DFT results

Task: estimate the MACE-MPA-0 (machine-learned potential) result for InBNAs in #156.
Answer: atomic volume 15.6 Å3/atom

Task: estimate the DFT-r2SCAN result for Cu₂NiSn in #216.
Answer: atomic volume 13.5 Å3/atom
Measurements on Cu2NiSn (Fm-3m) find a volume of 13.26 Å³/atom (diffraction).

Q: What does GFN1-xTB (tight binding) give for In₃Ga₂BN₆ in #156 (at 7.5 GPa)?
A: The atomic volume is 12.8 Å3/atom.

Task: estimate the PBE+D3(BJ) result for SnZrGe₂Se₈ in #25 (at 2 GPa).
Answer: atomic volume 22.7 Å3/atom

Q: What does DFT-PBEsol give for ZrRuSi2 in Pmn21?
A: The atomic volume is 15.0 Å3/atom.

Task: estimate the DFT-PBEsol result for zirconium silicon sulfide in #129 (+1.6% [100] uniaxial strain).
Answer: atomic volume 16.7 Å3/atom
Measurements on unstrained ZrSiS (P4/nmm) find a volume of 16.86 Å³/atom (diffraction).

Q: What does PET-OMat-S (machine-learned potential) give for scheelite thorium germanate?
A: The atomic volume is 13.0 Å3/atom.
In experiments on ThGeO4 (I41/amd), the volume is 14.24 Å³/atom (diffraction).

Task: estimate the PBE+D3(BJ) result for ZrSe2 in P-3m1.
Answer: atomic volume 24.3 Å3/atom

Q: What does DFT-r2SCAN give for Ta₃Te₅Se in #8?
A: The atomic volume is 25.6 Å3/atom.

Q: What does SevenNet-l3i5 (machine-learned potential) give for Ga₂YBN₄ in #6?
A: The atomic volume is 11.9 Å3/atom.

Task: estimate the DFT-PBE result for Heusler TiAlRu2 in Fm-3m.
Answer: atomic volume 14.1 Å3/atom

Task: estimate the DFT-r2SCAN result for Sn2ZrTiO6 in Amm2 (-1.5% biaxial strain in the (001) plane).
Answer: atomic volume 13.6 Å3/atom